rhombohedral Bi2NdLa (No. 166), -3% (0001) biaxial strain / PBE / Fermi velocity averaged over the Fermi surface: 1.432 10⁵ m/s / highest spin magnetic moment among all atomic sites: 3.056 μ_B / total energy per atom referenced to zero strain: 3.381 meV/atom / direction-averaged in-plane stress σip (positive for tension): -2.026 GPa
ScSbI6, sheet / PBEsol / IP: 6.11 eV
PbZnS2 (P3m1) / rev-vdW-DF2 / unit cell dimension a: 3.912 Å / c lattice constant: 7.889 Å / theoretical density: 5.346 g/cm³ / mean nearest-neighbour (NN) spacing: 2.468 Å
orthorhombic Pb3C2Ge (No. 44) / vdW-DF-C09 / Debye temperature (elastic): 209.2 K
trigonal SnZnN2 (No. 156) / SevenNet-l3i5 (machine-learned potential) / formation energy: 0.11 eV per atom
orthorhombic Ti2ZrPb3O9 (No. 65) / HSE06 / computed smallest valence-to-conduction band gap at the same k-point: 3.319 eV
rhombohedral Ge3Si3N8 (No. 146), -4.5% (0001) biaxial strain / PBEsol / electron effective mass: 0.39 m0
orthorhombic TiSrO3 (No. 38), uniaxial strain ∥ [100]: +1.6% / HSE06 (remark: doubtful: the cell may not be fully relaxed) / computed Eg: 3.33 eV [experiment: unstrained TiSrO3 (perovskite): band gap 3.2 eV (approximate value)]
trigonal Cr5Te8 (No. 164), pressurized to 2 GPa / PBEsol / electronic density of states near the Fermi level (within about 0.4 eV): 0.470 states/eV per atom / spin polarization ratio near the Fermi energy: 60.05 % / highest spin magnetic moment among all atomic sites: 2.761 μ_B
GeSe, nanosheet / LDA (remark: doubtful) / E_vac − E_CBM: 3.45 eV
tetragonal Al3RhRu4Ti2 (No. 99) / PBEsol (remark: doubtful: the k-mesh, or the interpolation on it, may be too coarse) / electronic density of states near the Fermi level (within about 0.2 eV): 0.478 states/eV per atom
hexagonal MnSe (No. 186) / PET-OMat-S (machine-learned potential) (remark: not the ground state) / mean atomic volume: 26.1 Å^3/atom [experiment: volume 24.70 Å³/atom (diffraction)]
triclinic SnAgF6 (No. 2) / LDA / electronic density of states near the Fermi level (within about 0.2 eV): 0.629 states/eV per atom
monoclinic Al2ScInO6 (No. 14) / r2SCAN+D3(BJ) (remark: doubtful: it includes the strain energy of another functional's geometry) / formation energy: -2.91 eV per atom
monoclinic Ti3HfO8 (No. 10), -1.2% (001) biaxial strain / PBE / mean atomic volume: 11.1 Å^3/atom
tetragonal Cu3Co3FeNb (No. 115) / PBE / electronic density of states near the Fermi level (within about 0.2 eV): 0.616 states/eV per atom / spin polarization ratio near the Fermi energy: -63.69 % / highest spin magnetic moment among all atomic sites: 2.836 μ_B
monoclinic WNbN2I2 (No. 8) / MACE-MPA-0 (machine-learned potential) (remark: doubtful: it includes the strain energy of another functional's geometry) / formation energy: 0.00 eV per atom
trigonal Ta2Te (No. 164) / PET-OMat-S (machine-learned potential) / mean atomic volume: 20.4 Å^3/atom
WSSe (P-3m1), +2.4% biaxial strain in the (0001) plane / PBE+D3(BJ) / unit cell dimension a: 3.293 Å / c lattice constant: 12.37 Å / theoretical density: 8.431 g/cm³ / mean nearest-neighbour (NN) spacing: 2.469 Å / shortest center-to-vertex distance in the S coordination polyhedron: 2.430 Å / maximum first-shell bond length around sulfur: 2.430 Å
zinc blende GaAs / PBE / mean atomic volume: 24.0 Å^3/atom [experiment: volume 22.59 Å³/atom (diffraction)]
tetragonal Ag2SrSi2 (No. 139) / PBEsol / unit cell dimension a: 4.340 Å / c lattice constant: 10.37 Å / theoretical density: 6.112 g/cm³ / mean nearest-neighbour (NN) spacing: 2.629 Å / shortest center-to-vertex distance in the Sr coordination polyhedron: 3.284 Å / maximum first-shell bond length around strontium: 3.381 Å [experiment: a = 4.38, c = 10.48 Å, density 5.94 g/cm³ (ThCr2Si2 type, X-ray density, X-ray diffraction)]
trigonal Al2SeS (No. 156), +1.6% (0001) biaxial strain / PBE+D3(BJ) / computed smallest valence-to-conduction band gap at the same k-point: 2.110 eV
orthorhombic CoMnPr (No. 46) / MACE-MPA-0 (machine-learned potential) (remark: doubtful: it relaxed to a cell whose proportions differ from the given one's by over 8%; without LO-TO splitting) / top zone-centre optical mode: 215 1/cm
In4PAs2Sb (P3m1), P3m1 order with 20% unlike pairs / r2SCAN / unit cell dimension a: 4.351 Å / c lattice constant: 14.35 Å / theoretical density: 5.378 g/cm³ / mean nearest-neighbour (NN) spacing: 2.642 Å